First-principles data

orthorhombic In1 Ni2 O7 Y1 [Imma] was studied in r²SCAN+U, where its bulk modulus K equals 216 GPa.
Within DFT (r2SCAN), cubic Cu12 Pd3 Si4 [I-43d] is found to have a volume of 12 A^3/atom.
orthorhombic As2 Ge1 Li2 Mg1 Mn3 [Cmme] was studied in DFT (r2SCAN), where its D_calc equals 4.50 g/cm^3, its decomposition energy ΔEd (compound minus competing phases) equals 39 meV per atom and its cohesive energy equals 3.24 eV per atom.
Within DFT (r2SCAN), rhombohedral Al1 O3 Sb1 [R-3] is found to have a D_calc of 4.42 g/cm^3, a decomposition energy ΔEd (compound minus competing phases) of -9 meV per atom and a cohesive energy of 5.31 eV per atom.
orthorhombic Nb8 Ni1 P1 Te8 [Pba2] was studied in r²SCAN+rVV10, where its net magnetic moment μ equals 0.0 Bohr magnetons per atom.
Within DFT (r2SCAN), Cu2CdSiSe4 [I-42m] is found to have a bulk modulus K of 67 GPa.
Within r²SCAN+rVV10, Hf3O2S4 [Pnnm] is found to have a bulk modulus K of 96 GPa.
GaGeSe [P-3m1] was studied in r²SCAN+D4, where its E_form equals -0.4 eV per atom.
cubic Al4 O8 Si1 [F-43m] was studied in DFT (r2SCAN), where its E_form equals -2.9 eV per atom.
Within hybrid DFT (HSE06), MgTe9 [C2] is found to have a computed band gap of 0.7 eV.
monoclinic B1 F7 S1 [P21/m] was studied in HSE06+D3, where its volume equals 13 A^3/atom. In the lab, B1 F7 S1 (Pnma) shows a volume of 13.77 Å³/atom (diffraction).
Within r²SCAN+rVV10, a (211)-oriented cubic As16 Cd7 In6 Si4 surface [I-43m] (remark: perhaps lowered by a distortion) is found to have a surface energy γ of 0.8 J/m².
tetragonal Si1 Zr1 [I41/amd] was studied in phonons alone in r²SCAN, at 300 K, where its r2SCAN electron mean free path at 300 K equals 16.7 nm.
AgAlSi2As2P2 [P-4] was studied in DFT (r2SCAN), where its volume equals 21 A^3/atom.
Within r²SCAN+rVV10, monoclinic Al1 Hf3 S6 [C2/m] is found to have a G of 51 GPa and a Young's modulus of 120 GPa.
monoclinic Hg2 O4 W1 [C2/c] (temperature: 600, bands: hse06, carriers: holes, doping: 19) was studied in strained cells' stresses (r²SCAN+U), where its longitudinal elastic modulus (AMSET input) equals 91 GPa.
CsIn(TeO3)BrCl [P21/c] (temperature: 300) was studied in Boltzmann equation in r²SCAN, where its BTE-calculated mean phonon thermal conductivity κph at 300 K using the r²SCAN functional equals 0.55 W/m·K, its lattice contribution to the thermal conductivity along the least conducting axis at 300 K, calculated by solving the BTE with the r²SCAN functional equals 0.31 W/m·K, its r2SCAN Boltzmann-transport lattice thermal conductivity anisotropy (highest/lowest direction) at 300 K equals 2.96, its average phonon broadening relative to mode frequency at 300 K from the BTE with the r2SCAN functional equals 3.96 % and its coherence fraction κC/(κP + κC) at 300 K from r2SCAN BTE calculations equals 25.52 %.
monoclinic Al1 Co2 Cu3 O6 [C2/m] was studied in Meep, on r²SCAN+U with the gap of HSE06, where its wire-grid extinction ratio (ER) at λ = 248 nm equals 45.6 dB and its wire-grid polarizer transmittance at 248 nm equals 41 %.
orthorhombic Ca2 Ni1 O4 [Pbam] (temperature: 600, bands: hse06, doping: 21) was studied in r²SCAN's bands fitted to HSE06's (with spin-orbit coupling), where its signed HSE06+SOC energy gap of the underlying bands (negative = overlap) equals 2.06 eV.
Within DFT (r2SCAN), cubic Al1 Cu1 Ga1 [F-43m] is found to have a red-green coordinate a* minus yellow-blue coordinate b* of 29.
Within r²SCAN+rVV10, orthorhombic Ca2 Ge1 Se3 [Immm] is found to have an E_form of -1.6 eV per atom.
Lu4Zr3O12 [P-1] was studied in hybrid DFT (HSE06), where its computed band gap equals 5.8 eV.
Within DFT (r2SCAN), orthorhombic Au1 Bi1 O3 [Pbcm] is found to have a bulk modulus K of 89 GPa.
monoclinic Hf1 O4 Ti1 [C2/c] was studied in DFT (r2SCAN), where its D_calc equals 7.70 g/cm^3 and its decomposition energy ΔEd (compound minus competing phases) equals 6 meV per atom. Experimentally, Hf1 O4 Ti1 (Pbcn) has a density of 7.21 g/cm³.